First-principles data

| crystal | symmetry | case | theory | remark | result | expt. |
|---|---|---|---|---|---|---|
| CuPt-ordered Ga₂PAs (11-20) | #160 | 3.9 Å thick film | PET-OMat-S (machine-learned potential) | - | γ_surf 0.49 J/m2 | - |
| Cu₂ScGaO₄ | #164 | neutral Ga vacancy, periodic cell with 32 atoms | r²SCAN | - | total magnetization of the cell 3 Bohr magnetons; largest local magnetic moment (spin contribution) 0.234 Bohr magnetons | - |
| HfPdNi₂Ge₂ | #99 | neutral Ni on the Hf site, periodic cell with 24 atoms | PBEsol | - | N(E) within ~0.4 eV of E_F 0.717 states/eV per atom | - |
| BaSrMgTeO₆ | #216 | N at the O position, doped with 8.33% nitrogen | PBEsol | - | total magnetization of the cell 1 Bohr magnetons | - |
| rock-salt TiN | Fm-3m | (001) surface, 8.4 Å film | PBE | - | electron work function 2.73 eV | TiN (Fm-3m): work function 3.9 eV (device electrode) |
| beta-Mn2V2O7 | C2/m | - | PBE | - | largest local magnetic moment (spin contribution) 4.234 Bohr magnetons | Mn2V2O7 (alpha, triclinic, P-1): ordered moment 5.19 μB (single crystal, for Mn, 4 K, single-crystal neutron diffraction refinement) |
| zinc metastannate (001) | #12 | 12.0 Å thick film | optB86b-vdW+U | - | ionisation energy 7.93 eV | - |
| HZO (010) | #11 | 3.6 Å thick film | SevenNet-l3i5 (machine-learned potential) | - | γ_surf 0.81 J/m2 | - |
| GaAlN₂ (11-20) | #156 | 9.4 Å thick film | PBE | doubtful: it includes the strain energy of another functional's geometry | γ_surf 2.01 J/m2 | - |
| face-centered cubic palladium | - | - | PW91 | - | N(E) within ~0.2 eV of E_F 2.251 states/eV per atom; average Fermi velocity 2.743 10⁵ m/s | - |
| Lu₂NbVO₈ | #82 | - | PBE | - | calculated maximum gap around the Fermi energy 2.746 eV; calculated HOMO-LUMO gap 2.746 eV | - |
| InGaSe₂ | #156 | 2D sheet, 4-layer | PBE+D3(BJ) | - | CBM depth below vacuum 4.76 eV | - |